crystal, symmetry, case, method, remark, result, experiment
hcp Al, P63/mmc, started as hcp, DFT (r2SCAN), -, volume 15.9 A^3/atom, Al (Fm-3m): volume 16.41 Å³/atom (diffraction)
rhombohedral ordered Sn₀.₄Ge₀.₂Si₀.₄, R3m, -, DFT-PBE, -, volume 26.9 A^3/atom, -
monoclinic Ta₂TiVC₄, C2/m, -, SCAN, -, computed band gap 0.00 eV, -
SnGeSSe, R3m, -, DFT-PBEsol, doubtful: it relaxed to a cell whose proportions differ from the given one's by over 8%; without LO-TO splitting, highest optical phonon frequency at Γ 204 cm^-1, -
monoclinic AgCu₂Sn, Pm, uniaxial strain ∥ [001]: +2.4%, DFT-PBE, -, density of electronic states g(E) within roughly 0.2 eV on either side of the Fermi level 0.252 states/eV per atom; σ_uniaxial (tensile > 0) 1.028 GPa, -
monoclinic SnSi₃C₂Ge₂, Pm, [001]–[010] shear strain: +1.5%, GFN1-xTB (tight binding), -, density of electronic states g(E) within roughly 0.2 eV on either side of the Fermi level 0.260 states/eV per atom; total energy per atom referenced to zero strain 0.549 meV per atom; tangential stress 0.728 GPa, -
GaTaC2, P3m1, -, rSCAN, doubtful: it includes the strain energy of another functional's geometry, formation enthalpy 0.24 eV per atom, -
cubic NiSb, F-43m, -, PW91, -, formation enthalpy 0.16 eV per atom, "NiSb (γ, P63/mmc): formation enthalpy -66.2 kJ/mol, or -0.343 eV/atom"
cubic NaCd₃, Pm-3m, -, LDA (VWN), -, computed band gap 0.00 eV, -
L12 Ni₃Fe, Pm-3m, -, SCAN, -, net magnetization 1.32 μB/atom, "saturation moment per atom 1.2 μB (Cu3Au type, 0 K, ordered state)"
ordered Sn₀.₅Ge₀.₅Se₂, -, nanosheet, DFT-PBEsol, without LO-TO splitting, highest optical phonon frequency at Γ 284 cm^-1, -
zinc-blende Si₀.₅Ge₀.₅, F-43m, -, Tersoff (force field), -, modulus of rigidity (Hill average) 56.96 GPa; E_VRH 140.1 GPa; total-energy difference E − E_P3m1 -0.56 meV per atom; polycrystalline Poisson's ratio ν (Hill average) 0.230; Vickers hardness (empirical model) 8.601 GPa; aggregate compressional wave velocity V_P 6.424 km/s, -
trigonal VSe₂, P-3m1, (0001) plane strained biaxially by +0.75%, PBE+D3(BJ), -, net magnetization 0.00 μB/atom, -
hexagonal Mn₅Si₃, P6₃/mcm, uniaxial strain ∥ [11-20]: +2%, DFT-PBE, -, density of electronic states g(E) within roughly 0.4 eV on either side of the Fermi level 1.160 states/eV per atom, -
RbLuAsI, R3m, -, PBE+D3(BJ), without LO-TO splitting, highest optical phonon frequency at Γ 171 cm^-1, -
Mg2ZnO3, P-6m2, -0.5% biaxial strain in the (0001) plane, DFT (LDA), -, hole effective mass (harmonic mean over directions) 1.620 m0, -
cubic NiFe, Pm-3m, at 7.5 gigapascals, revPBE, -, net magnetization 1.73 μB/atom, "Fe0.5Ni0.5 (alloy, Fm-3m) at ambient pressure: saturation moment per atom 1.56 μB (single crystal, 300 K, disordered, volume magnetization)"
Ge3Si2, R-3m, -, DFT-PBEsol, doubtful: the gap is so narrow that the bands may be inverted, hole effective mass (harmonic mean over directions) 0.109 m0, -
rhombohedral Cs₃RbClI₃, R-3m, (10-10) plane strained biaxially by +2%, MACE-MPA-0 (machine-learned potential), -, volume 47.5 A^3/atom, -
trigonal Cd₂Mg₆S₅Se₃, P3m1, -, DFT (LDA), doubtful: it includes the strain energy of another functional's geometry, formation enthalpy -1.21 eV per atom, -
tetragonal Ti₂Cd, I4/mmm, in the unit cell of Hf₂Cd, MACE-MPA-0 (machine-learned potential), -, lowest Γ-point phonon frequency excluding acoustic modes (imaginary reported as negative) 75.05 cm^-1, -
monoclinic TiSiO₄, C2, "under uniaxial strain of +4.5% in the [001] direction, other dimensions fixed", HSEsol, -, computed E_g^dir 5.214 eV, -
trigonal Te, P3₁21, (0001) plane strained biaxially by -1%, PET-OMat-S (machine-learned potential), without LO-TO splitting, highest optical phonon frequency at Γ 133 cm^-1, unstrained Te (P3221): highest zone-centre phonon 141 cm⁻¹ (Raman at room temperature)
trigonal In₃P₂As, P3m1, "P3m1-type order, 33% pairs of dissimilar atoms", GFN1-xTB (tight binding), -, volume 27.1 A^3/atom, -
rhombohedral ScBi₂FeO₆, R3, -, DFT-PBE, doubtful: it includes the strain energy of another functional's geometry, formation enthalpy -1.74 eV per atom, -
trigonal ordered WS₁.₅Se₀.₅, P3m1, (0001) plane strained biaxially by +1.2%, PBE0@PBE, -, computed band gap 1.91 eV, -
SnMgO₂, -, "nanosheet, +2% in-plane biaxial strain", DFT (r2SCAN), -, effective mass of electrons 0.76 m0, -
L10 CoPt, -, -, DFT-PBEsol, -, lattice constant a 2.659 Å; unit cell dimension c 3.676 Å; crystal density 16.24 g/cm³; mean nearest-neighbour distance 2.629 Å, "a = 2.691, c = 3.684 Å (diffraction); CoPt (phase not stated): density 15.7 g/cm³ (X-ray density)"
rhombohedral NaBiO₂, R-3m, -, AM05, -, computed E_g^dir 1.509 eV, -
rhombohedral Fe₂Co₃Pd₃, R-3m, -, SevenNet-0 (machine-learned potential), -, modulus of rigidity (Hill average) 32.85 GPa; E_VRH 93.14 GPa; elastic modulus C11 269.0 GPa; elastic modulus C12 169.1 GPa; elastic modulus C13 133.7 GPa; elastic modulus C33 286.5 GPa, -
tetragonal SnZnO₂, P4mm, -, DFT (LDA), -, formation enthalpy -1.35 eV per atom, -
triclinic Mg₄Ge₂SnSiN₈, P1, -, HSE06@PBE, -, computed E_g^dir 3.676 eV, -